DFT results

Compound  Space group  Case  Functional  Result  experiment
CdS  No. 186  fixed CdSe cell  PBEsol  C33 66.60 GPa; C44 17.27 GPa; Poisson's ratio (Voigt–Reuss–Hill average) 0.252; polycrystalline longitudinal sound velocity 3.720 km/s; aggregate shear-wave velocity VS 2.141 km/s; Debye temperature ΘD from the average sound velocity 232.5 K  unstrained CdS (P63mc): C33 = 93.6 GPa, Poisson's ratio = 0.364 (isotropic average of measured elastic constants), Debye temperature = 216 K (calorimetric, low-temperature limit, T = 0; Mn impurity present); unstrained CdS (hexagonal, point group 6mm, P63mc): longitudinal speed of sound = 4500 m/s (single crystal, extensional mode), transverse speed of sound = 1800 m/s, or 1.8 km/s (single crystal, shear mode); unstrained CdS (wurtzite, P63mc): C44 = 14.6 GPa
NaNbSe2  No. 194  -  PBE  C33 107.9 GPa; C44 33.32 GPa  -
SnBrI  No. 156  fixed PbBrI cell  rev-vdW-DF2  C33 13.29 GPa; C44 5.77 GPa  -
Ge2Si  No. 156  -  GFN1-xTB (tight binding)  C33 134.6 GPa; C44 33.17 GPa  -